First-principles data

ZrNb₂ReS₈ (P3m1), -1.6% (0001) biaxial strain
functional: HSE06+D3(BJ)
density of states within about 0.4 eV of the Fermi level: 0.307 states/eV per atom
largest spin moment on one atom: 0.536 μB

Na₂La₄Ta₂S₁₁O (P1)
functional: HSE06
calculated band gap: 2.25 eV

Cs₂AgTaSe₄ (Fddd), +2% [010] uniaxial strain
functional: PBEsol
volume: 34.5 Å³/atom

Au₃C (R3̄m)
functional: HSE06
volume: 19.2 Å³/atom

Sc₂SbAsO₆ (R3m), -0.8% (101̄0) biaxial strain
functional: PET-OMat-S+D3(BJ) (machine-learned potential)
lowest optical phonon at the zone centre (negative if imaginary): 24.20 cm⁻¹

ZrSn3Se8 (R-3m)
functional: r²SCAN+D3(BJ)
volume: 26.6 Å³/atom

C11b Ti₂Pd, -3% (100) biaxial strain
functional: MS-B86bl
volume: 15.5 Å³/atom
measured: unstrained Ti2Pd (I4/mmm): volume = 16.00 Å³/atom (diffraction)

CuBi₂VO₆ (C2/m)
functional: r2SCAN
remark: doubtful: a missing or small moment may come from starting with too little spin, or none
volume: 12.4 Å³/atom

Hf₅ScRu₄Ga₂ (I4/mmm)
functional: PBEsol
longitudinal speed of sound in a polycrystal: 4.632 km/s
transverse speed of sound in a polycrystal: 2.412 km/s
elastic Debye temperature: 313.3 K

Y₂CuAu (Fm3̄m), in the Y₂CuGa lattice
functional: HSE06
calculated band gap: 0.00 eV

B19 TiAu (Pmma)
functional: PBEsol+DMFT
largest lasting moment of a d shell in the paramagnet: 0.574 μB
largest instantaneous moment of a d shell: 1.743 μB
mass enhancement of the quasiparticles: 1.619

Hf₂MnVPt₄ (Cmmm)
functional: r²SCAN+rVV10
density of states within about 0.2 eV of the Fermi level: 0.516 states/eV per atom
spin polarisation near the Fermi level: 8.72 %
largest spin moment on one atom: 4.050 μB